First-principles data

At the PBEsol level, Pb$_{3}$Mg$_{2}$S$_{5}$ in R-3m, No. 166 ([1-100] axis strained by +2%, remaining dimensions unchanged) (remark: without LO-TO splitting) shows a top zone-centre optical mode of 310 cm-1.
At the PET-OMAD-S (machine-learned potential) level, WC-type ZrSe in P-6m2, No. 187 (remark: without LO-TO splitting) shows a top zone-centre optical mode of 240 cm-1.
At the r²SCAN level, SnSrSb$_{2}$O$_{8}$ in C2/m, No. 12 (remark: without LO-TO splitting) shows a top zone-centre optical mode of 818 cm-1.
At the PET-MAD-S 1.6 (machine-learned potential) level, ordered InAs$_{0.75}$P$_{0.25}$ in Cm, No. 8 (remark: without LO-TO splitting) shows a top zone-centre optical mode of 297 cm-1.
At the PET-MAD-S 1.6 (machine-learned potential) level, ordered Ga$_{1.5}$Al$_{1.5}$BSb$_{4}$ in R3m, No. 160 (remark: without LO-TO splitting) shows a top zone-centre optical mode of 574 cm-1.
At the r²SCAN level, Sr3NbSn2O9 in P-3m1 (remark: without LO-TO splitting) shows a top zone-centre optical mode of 783 cm-1.
According to PET-OMat-S (machine-learned potential), Ga$_{3}$Au$_{4}$ in I4/mmm, No. 139 (remark: without LO-TO splitting) has a top zone-centre optical mode of 212 cm-1.
According to GFN1-xTB (tight binding), In$_{4}$N$_{3}$P in P3m1, No. 156 (remark: without LO-TO splitting) has a top zone-centre optical mode of 423 cm-1.
According to HSE06, Sn$_{2}$CuAu$_{2}$Ni in Immm, No. 71 (remark: without LO-TO splitting) has a top zone-centre optical mode of 188 cm-1.
According to PBEsol, SnZrScC in P-3m1, No. 164 (remark: without LO-TO splitting) has a top zone-centre optical mode of 571 cm-1.
According to MACE-MPA-0+D3(BJ) (machine-learned potential), ordered Cd$_{0.8}$Zn$_{0.2}$Te in R3m, No. 160 (remark: without LO-TO splitting) has a top zone-centre optical mode of 177 cm-1.
At the MACE-MPA-0+D3(BJ) (machine-learned potential) level, rhombohedral aluminum carbide (applied [0001]–[11-20] shear of +5.4%) (remark: without LO-TO splitting) shows a top zone-centre optical mode of 794 cm-1. In the lab, unstrained Al4C3 (R-3m) shows a highest zone-centre phonon of 864.4 cm⁻¹ (powder, Raman).
According to PET-MAD-S 1.6 (machine-learned potential), SnGe3Si8 in P3m1 (remark: without LO-TO splitting) has a top zone-centre optical mode of 483 cm-1.
According to PET-MAD-S 1.6 (machine-learned potential), ordered GaP$_{0.25}$As$_{0.5}$Sb$_{0.25}$ in Pmm2, No. 25 (remark: without LO-TO splitting) has a top zone-centre optical mode of 343 cm-1.
At the SevenNet-0 (machine-learned potential) level, γ′-tetracobalt nitride (+3% equibiaxial strain in (111), other strain components zero) (remark: without LO-TO splitting) shows a top zone-centre optical mode of 376 cm-1.
At the PBEsol level, InSc$_{3}$O in Pm-3m, No. 221 (remark: without LO-TO splitting) shows a top zone-centre optical mode of 471 cm-1.
At the PBEsol level, Al$_{3}$As$_{2}$Sb in Imm2, No. 44 (+1.5% (010) biaxial strain) (remark: without LO-TO splitting) shows a top zone-centre optical mode of 343 cm-1.
At the PBEsol level, Hg2Zn2TeS3 in Cm (remark: without LO-TO splitting) shows a top zone-centre optical mode of 301 cm-1.
At the Stillinger-Weber (force field) level, CdHg$_{2}$SeTe$_{2}$ in Cm, No. 8 (remark: without LO-TO splitting) shows a top zone-centre optical mode of 221 cm-1.
According to LDA, CZTS (Cu$_{2}$ZnSnS$_{4}$) in P-42m, No. 111 (-3.6% (001) biaxial strain) (remark: without LO-TO splitting) has a top zone-centre optical mode of 344 cm-1. Experiment gives unstrained Cu2ZnSnS4 (I-4) a highest zone-centre phonon of 352 cm⁻¹ (single crystal, polarised Raman scattering).
According to HSE06, NbTiPb$_{2}$O$_{6}$ in P4/mmm, No. 123 (+2% (001) biaxial strain) (remark: without LO-TO splitting) has a top zone-centre optical mode of 643 cm-1.
According to r²SCAN, Ca$_{4}$OS$_{3}$ in Pmn2$_{1}$, No. 31 (remark: without LO-TO splitting) has a top zone-centre optical mode of 380 cm-1.
At the PBEsol level, Hg$_{6}$S$_{5}$Se in R3m, No. 160 (remark: without LO-TO splitting) shows a top zone-centre optical mode of 281 cm-1.
At the PET-OMat-S (machine-learned potential) level, CuNbAl2 in P4/mmm (remark: without LO-TO splitting) shows a top zone-centre optical mode of 355 cm-1.